compound; symmetry; system; experiment; method; result
Mo5Ge3; I4/mcm; at 4 GPa; Mo5Ge3 (I4/mcm) at ambient pressure: a = 9.845, c = 4.965 Å (single crystal, single-crystal diffraction); r2SCAN; "lattice constant a 9.803 Å; lattice constant c 4.932 Å; density 9.777 g/cm³; mean distance to the nearest neighbour 2.542 Å; mean distance from the Ge site to its 10 nearest neighbours 2.668 Å"
CoNi; Pmma; at 5 GPa; -; PBEsol; "lattice constant a 3.949 Å; lattice constant b 2.419 Å; lattice constant c 4.258 Å; density 9.602 g/cm³; mean distance to the nearest neighbour 2.406 Å; shortest distance from Co to its first shell of neighbours 2.404 Å"